Calculations on rhombohedral Al₅AsGa₃P₇ (R3m) (-1.5% biaxial strain in the (0001) plane) with HSE06 yield a calculated smallest direct gap of 2.883 eV, an energy relative to the unstrained cell of 6.562 meV/atom and a mean in-plane stress, positive in tension of -3.132 GPa. With PBE0@PBE, we obtain for hexagonal Ba₃Nb₂O₉Sr (P6₃/mmc) (+3% biaxial strain in the (0001) plane, other dimensions held) a calculated smallest direct gap of 5.910 eV. Calculations on ZnWO4 (P2/c) (+1% biaxial strain in the (010) plane) with GLLB-SC yield a calculated smallest direct gap of 5.022 eV. With LDA, we obtain for trigonal Ga₂Mg₂S₅ (P3̄m1) (+2% biaxial strain in the (0001) plane) a calculated smallest direct gap of 0.955 eV. Calculations on wurtzite BrLi (at 4.5 GPa) with HSE06@PBE yield a calculated smallest direct gap of 6.476 eV. When BrLi (Fm-3m) at ambient pressure is measured, the band gap is 7.6 eV. With MVS, we obtain for cubic Lu₂O₇Pb₂ (Fd3̄m) (on the lattice of Lu2Ru2O7) a calculated smallest direct gap of 2.504 eV. With HSE06, we obtain for AgI3 (R-3m) (at 4.5 GPa) a calculated smallest direct gap of 0.546 eV. With HSE06+D3, we obtain for Br (I4/m) a calculated smallest direct gap of 2.908 eV. Calculations on triclinic C₈H₁₀N₂O₆ (P1) (+2.4% uniaxial strain along [100]) with HSE06+D3(BJ) yield a calculated smallest direct gap of 4.535 eV. Calculations on monoclinic CaGa₄O₇ (C2/c) with HSE06 yield a calculated smallest direct gap of 4.438 eV. With HSE06, we obtain for SiGe7 (P-4m2) (at 4.5 GPa) a calculated smallest direct gap of 1.008 eV. With revPBE0, we obtain for tetragonal LaO₄V (I4₁/a) a calculated smallest direct gap of 5.642 eV. Calculations on orthorhombic Br₄Fr₃K (Cmmm) (+3% uniaxial strain along [010], other dimensions held) with rSCAN yield a calculated smallest direct gap of 4.272 eV. Calculations on tetragonal Al₄InPSb₄ (I4̄) with HSE06 yield a calculated smallest direct gap of 2.058 eV. Calculations on SrWO4 (P2/c) with M05 yield a calculated smallest direct gap of 6.029 eV. Calculations on SrB2PtO6 (R-3) with HSE06 yield a calculated smallest direct gap of 4.269 eV and a hole mass (harmonic mean over directions) of 2.173 m_e. Calculations on triclinic C₂₂H₁₂Te₄ (P1̄) with r2SCAN+rVV10+SOC yield a calculated smallest direct gap of 1.089 eV. With HSE12s, we obtain for tetragonal ordered Si₀.₅Sn₀.₅ (P4₁22) a calculated smallest direct gap of 0.430 eV. With DD-r2SCANH, we obtain for rhombohedral Al₂BaO₆Zr (R3̄) a calculated smallest direct gap of 6.966 eV and a median energy of the optical transitions of 13.28 eV. Calculations on monoclinic Ag₂S₃Si (Cc) with LDA yield a calculated smallest direct gap of 1.163 eV. With HSE06, we obtain for rhombohedral F₆InTl (R3̄) (on the lattice of TlGaF6) a calculated smallest direct gap of 4.857 eV. With DD-RSH-CAM, we obtain for tetragonal FePdSb₂Ti₂ (I4̄2d) a calculated smallest direct gap of 1.129 eV. Calculations on triclinic C₂₄H₁₈N₆ (P1̄) with r2SCAN+D3(BJ) yield a calculated smallest direct gap of 0.239 eV. Calculations on trigonal H₆NiPdRb₂ (P3̄m1) with HSE06 yield a calculated smallest direct gap of 0.678 eV, a shear modulus (Hill average) of 11.62 GPa, a Young's modulus (Hill average) of 30.26 GPa, an elastic constant C11 of 35.58 GPa, an elastic constant C12 of 12.78 GPa and an elastic constant C13 of 6.62 GPa. With HSEsol, we obtain for monoclinic Al₅InN₆ (P2/m) a calculated smallest direct gap of 4.942 eV. Calculations on PX-phase O₃PbTi (at 20 GPa) with HSE06 yield a calculated smallest direct gap of 2.526 eV. With HSE06, we obtain for tetragonal Li₂RbTe₂Tl (P4mm) (on the lattice of CsRbLi2Te2) a calculated smallest direct gap of 2.277 eV. Calculations on A-type Y2O3 (P-3m1) with GW (G0W0@HSE06) yield a calculated smallest direct gap of 6.741 eV. Experiment gives Y2O3 (Ia-3) a band gap of 5.6 eV (approximate value). Calculations on Ba2ZnHgO4 (P2/m) with HSE06 yield a calculated smallest direct gap of 4.053 eV. With HSE06, we obtain for orthorhombic AlNbO₄ (Cmcm) a calculated smallest direct gap of 5.135 eV. With HSE06, we obtain for monoclinic C₆H₁₈F₂N₂Pd (C2/m) a calculated smallest direct gap of 4.354 eV. Calculations on monoclinic As₂Ge₃Sb (C2/m) (+3% biaxial strain in the (001) plane) with HSEsol yield a calculated smallest direct gap of 0.715 eV.